First-principles data

Within DFT (PBEsol), D019 Ti3Sn in P6_3/mmc (+2% (0001) biaxial strain) is found to have a strain energy of 9.225 meV/atom and an average in-plane stress (tensile positive) of 4.395 GPa.
Within DFT (PBEsol), Ba4Pd4Li3AgZn4 in R3m is found to have a bulk modulus of 42 GPa.
HfSn2O6 in P-31m was studied in HSE06 hybrid DFT, where its calculated VBM–CBM gap equals 4.7 eV.
Nb3WCo8Al4 in Pm-3m was studied in r2SCAN meta-GGA, where its electronic density of states near the Fermi level (within about 0.4 eV) equals 0.200 states/eV per atom, its spin polarisation in the vicinity of the Fermi level equals 90.25 % and its maximum local spin moment equals 1.231 Bohr magnetons.
MnFeCoNi5 in P4/mmm was studied in PET-OMat-S (machine-learned potential), where its C44 equals 132.7 GPa, its ν_H equals 0.282, its longitudinal wave speed c_L in a polycrystal equals 5.920 km/s, its polycrystalline transverse sound velocity equals 3.263 km/s and its Debye temperature (elastic) equals 484.9 K.
Mg3TeSe2 in Immm (-2% (010) biaxial strain) was studied in OFR2, where its hole conductivity effective mass (directional harmonic mean) equals 0.450 m₀, its strain energy equals 8.112 meV/atom and its average in-plane stress (tensile positive) equals -3.122 GPa.
Within DFT (PBEsol), Sn3Ge3SeS3Te2 in P1 is found to have a cell volume per atom of 24 Å3/atom.
Within r2SCAN meta-GGA, La6IrO12 in R-3 is found to have a lattice constant a of 10.30 Å, a c-axis lattice parameter of 9.924 Å, a crystal density of 6.650 g cm⁻³, a mean nearest-neighbour (NN) spacing of 2.197 Å, a shortest center-to-vertex distance in the La coordination polyhedron of 2.330 Å and a first-shell La bond distance (max.) of 2.746 Å.
B1 barium sulfide (+0.8% (111) biaxial strain) was studied in mBEEF, where its calculated direct gap E_g,dir equals 3.106 eV. Measurements on unstrained BaS (NaCl structure, Fm-3m) find a smallest direct gap of 3.94 eV (2 K, at X).
Within Stillinger-Weber (force field), Cd3Hg2Se5 in Imm2 is found to have a bulk modulus of 53 GPa.
Nb3ZrBi2P2 in P3m1 was studied in r²SCAN+SOC, where its cell volume per atom equals 20 Å3/atom.
V3Cr2C2N3 in R3m was studied in rSCAN (remark: doubtful: the average over energy may be far from the value at the Fermi level itself, and can even change the other way), where its electronic density of states near the Fermi level (within about 0.2 eV) equals 0.586 states/eV per atom.
Within DFT (PBEsol), SrPb5Te6 in C2/m (+3% (001) biaxial strain) is found to have a calculated direct gap E_g,dir of 0.921 eV.
Within mTASK, In2C3N6 in C2/m is found to have an electron band mass of 0.57 m₀.
Within r²SCAN+SOC, TaW3S4Se4 in Imm2 (remark: doubtful: it includes the strain energy of another functional's geometry) is found to have a formation energy per atom of -0.8 eV/atom.
Within WC, AuCu5 in P-62m is found to have an electronic density of states near the Fermi level (within about 0.2 eV) of 0.314 states/eV per atom.
Within M06-SX, HfMo2Si3C6 in P3m1 is found to have a calculated VBM–CBM gap of 0.0 eV.
Within HSE06 hybrid DFT, Tl2Te (thallium(I) telluride) in P-3m1 (+1.5% (0001) biaxial strain) is found to have a cell volume per atom of 38 Å3/atom. In experiments on unstrained Tl2Te (C2/c), the volume is 32.68 Å³/atom (293 K, diffraction).
HfTaTeSSe2 in C2/m was studied in HSE06+D3(BJ), where its electronic density of states near the Fermi level (within about 0.4 eV) equals 0.282 states/eV per atom.
ZrCo2P2 in P-3m1 was studied in MACE-MPA-0 (machine-learned potential), where its G_Hill equals 74.31 GPa, its E_VRH equals 191.6 GPa, its C11 equals 227.6 GPa, its C12 equals 112.6 GPa, its C13 equals 103.9 GPa and its C33 equals 270.2 GPa.
HfPdGa in P-62m was studied in DFT (PBEsol), where its G_Hill equals 64.53 GPa, its E_VRH equals 170.5 GPa, its C11 equals 255.0 GPa, its C12 equals 104.9 GPa, its C13 equals 138.0 GPa and its C33 equals 173.7 GPa.
Within PBEsol0, InGa4P3Sb2 in Imm2 (ε_[001] = +1.6%, uniaxial) (remark: doubtful: the k-points may have missed a band edge, or a crossing of bands) is found to have a calculated VBM–CBM gap of 1.3 eV.
CuMoO4 (copper molybdate) in Cmcm (ε_[100] = +2.4%, uniaxial) was studied in mBJ, where its maximum local spin moment equals 0.823 Bohr magnetons.
LuMnAl in Imma was studied in MACE-MPA-0 (machine-learned potential), where its cell volume per atom equals 18 Å3/atom.
InSH in Pm (ε_[001] = -2%, uniaxial) was studied in SCAN+rVV10, where its calculated direct gap E_g,dir equals 2.146 eV.
HgZn4S5 in I-4 was studied in HSE06 hybrid DFT, where its lattice constant a equals 8.718 Å, its c-axis lattice parameter equals 5.527 Å, its crystal density equals 4.921 g cm⁻³ and its mean nearest-neighbour (NN) spacing equals 2.370 Å.
Al2Ga2S5Se in C2 (+1.5% (001) biaxial strain) was studied in DFT (PBEsol), where its electron band mass equals 0.12 m₀.
Within r2SCAN meta-GGA, VCd3 in Pm-3m is found to have a bulk modulus of 72 GPa.
C11H7AuIN in P-1 (at 8 GPa) was studied in HSE06+D3(BJ), where its calculated VBM–CBM gap equals 2.6 eV.
Within r2SCAN meta-GGA, U2Pt2Sn in P4/mbm is found to have an electronic density of states near the Fermi level (within about 0.2 eV) of 1.039 states/eV per atom, a spin polarisation in the vicinity of the Fermi level of 45.84 % and a maximum local spin moment of 2.151 Bohr magnetons.
Within DFT (PBEsol), KAg2AsO4 in I222 is found to have a G_Hill of 21.01 GPa, an E_VRH of 56.32 GPa, a ν_H of 0.340, a longitudinal wave speed c_L in a polycrystal of 4.018 km/s, a polycrystalline transverse sound velocity of 1.977 km/s and a Debye temperature (elastic) of 266.8 K.
KLaAs in Imm2 was studied in r2SCAN meta-GGA, where its lattice constant a equals 4.536 Å, its b equals 5.015 Å, its c-axis lattice parameter equals 16.64 Å, its crystal density equals 4.439 g cm⁻³ and its mean nearest-neighbour (NN) spacing equals 3.123 Å.